First-principles data

- GdAlO3 (Imma), F dopant on an O site (FO) (5-fold site), substitution level 1/24: PBEsol unit-cell edge length a 5.244 angstrom, unit-cell parameter b 7.447 angstrom, c-axis lattice parameter 5.289 angstrom, mean dopant–neighbour distance over the 2 closest atoms 2.024 angstrom, volumetric strain based on volume per atom 0.842 %
- Ir5RhAl6 (010) (Cmmm), 12.7 Å thin film: r2SCAN surface energy per unit area 1.96 J/m^2
- Cd2Zn5S5Te2 (R3m), Cl dopant on a S site (ClS) (site 1 of 5), substitution level 1/15: r2SCAN (remark: doubtful) total spin magnetic moment of the cell 0.333 μ_B, largest single-site spin moment (m_max) 0.020 μ_B
- IrTe6I3 (R-3c), Cl dopant on an I site (ClI), substitution level 1/12: TPSSh theoretical maximum gap around the Fermi energy 1.486 eV, theoretical energy separation between the highest filled and lowest empty states 1.486 eV
- Ga2AsBi (I-42d), (110) surface, 19.1 Å film: HSE06 ionization energy 4.67 eV
- BeSiSb2 (I-42d), (110) surface, 6.1 Å film: PBEsol surface energy per unit area 0.81 J/m^2
- Sc4AsS3 (100) (I4/mmm), 7.8 Å thin film: PBEsol vacuum work function 3.13 eV
- Mg2IrCuO6 (R3), Cd substituting for Cu, 1 in 4: r2SCAN N(E) within ~0.4 eV of EF 0.572 states/eV per atom
- AuCuZn2 (100) (Pmmn), 11.0 Å thin film: r2SCAN+D3(BJ)-ATM theoretical VBM–CBM gap 0.00 eV
- MoGeSi (100) (P4/nmm), 6.8 Å thin film: LDA N(E) within ~0.2 eV of EF 0.471 states/eV per atom
- Hf3ZrC2N2 (010) (C2/m), 4.9 Å thin film: LDA theoretical VBM–CBM gap 0.00 eV
- Hf2TiS2Se4 (C2/m), sheet, 2 layers thick: rVV10 cleaving energy 0.41 J/m^2
- CdSn3Se4 (10-10) (R-3m), 4.8 Å thin film: PET-OMat-S (machine-learned potential) surface energy per unit area 0.18 J/m^2
- CsNiI3 (10-10) (P6_3/mmc), 13.7 Å thin film: PBEsol+DMFT (remark: not the ground state) theoretical VBM–CBM gap 3.81 eV; vs expt.: bulk CsNiI3 (P63/mmc): optical gap = 1.47 eV (powder, diffuse reflectance)
- Sc2Co2RhSn2 (Cm): r2SCAN V/N 16.8 Å3/atom
- Cs2NaCrF6 (Fm-3m), neutral vacant Cs site (VCs), simulation box of 40 atoms: HSE06 (remark: doubtful: the run may have ended in a false, metastable or unconverged electronic or spin state) theoretical maximum gap around the Fermi energy 4.958 eV, theoretical energy separation between the highest filled and lowest empty states 0.000 eV